Computed values

r2SCAN predicts that MnSc24Se24S23 (space group P1) has a bulk elastic modulus of 47 GPa.
r2SCAN+rVV10 predicts that Ag3GeS4 (space group I-42m) has a bulk elastic modulus of 67 GPa.
r2SCAN gives MnSr$_{6}$O$_{8}$ (space group Fm$\bar{3}$m, No. 225) a bulk elastic modulus of 98 GPa.
r2SCAN predicts that Cu$_{2}$MgLa (space group P6$_{3}$/mmc, No. 194) has a bulk elastic modulus of 59 GPa.
r2SCAN gives La2Cu15Zn2 (space group R-3m) a bulk elastic modulus of 115 GPa.
r2SCAN predicts that V$_{2}$Ti$_{2}$C$_{3}$ (space group C2/m, No. 12) has a bulk elastic modulus of 214 GPa.
r2SCAN+rVV10 predicts that MoTa$_{2}$ (space group I4/mmm, No. 139) has a bulk elastic modulus of 228 GPa.
r2SCAN gives Nb$_{14}$Ba$_{4}$O$_{23}$ (space group Cmmm, No. 65) a bulk elastic modulus of 181 GPa.
r2SCAN predicts that Al$_{3}$LaGe$_{3}$ (space group R$\bar{3}$, No. 148) has a bulk elastic modulus of 64 GPa.
r2SCAN gives Al$_{2}$GaTi (space group P4/mmm, No. 123) a bulk elastic modulus of 115 GPa.
r2SCAN+rVV10 predicts that germanium ditelluride (space group P2$_{1}$/c, No. 14) has a bulk elastic modulus of 12 GPa.
r2SCAN gives Ni3RuGe4 (space group Pm) a bulk elastic modulus of 163 GPa.
r2SCAN gives NiMn$_{28}$ (space group I$\bar{4}$3m, No. 217) a bulk elastic modulus of 73 GPa.
r2SCAN+rVV10 gives Sc$_{3}$YO$_{6}$ (space group Ia$\bar{3}$, No. 206) a bulk elastic modulus of 178 GPa.
r2SCAN+U predicts that FeMg$_{4}$O$_{5}$ (space group C2/m, No. 12) has a bulk elastic modulus of 159 GPa. Experiment gives Mg0.8Fe0.2O (alloy, cubic B1 (rocksalt), high-spin, Fm-3m) a bulk modulus of 158 GPa (300 K, synchrotron powder XRD in diamond-anvil cell).
r2SCAN gives yttrium monoxide (space group Fm$\bar{3}$m, No. 225) a bulk elastic modulus of 155 GPa.
r2SCAN gives wurtzite magnesium telluride a bulk elastic modulus of 37 GPa.
r2SCAN+U gives MoVScO$_{7}$ (space group P$\bar{1}$, No. 2) a bulk elastic modulus of 73 GPa.
r2SCAN gives Ga$_{2}$Pd$_{13}$ (space group P$\bar{1}$, No. 2) a bulk elastic modulus of 176 GPa.
r2SCAN gives Zr2Ni7 (space group C2/m) a bulk elastic modulus of 197 GPa.
r2SCAN predicts that MoZr$_{7}$O$_{16}$ (space group P1, No. 1) has a bulk elastic modulus of 216 GPa.
r2SCAN gives TiCoSi (space group Pnma) a bulk elastic modulus of 186 GPa.
r2SCAN+rVV10 predicts that Zn$_{2}$CdSe$_{3}$ (space group Cmc2$_{1}$, No. 36) has a bulk elastic modulus of 63 GPa.
r2SCAN predicts that Sc2PdAg (space group Fm-3m) has a bulk elastic modulus of 105 GPa.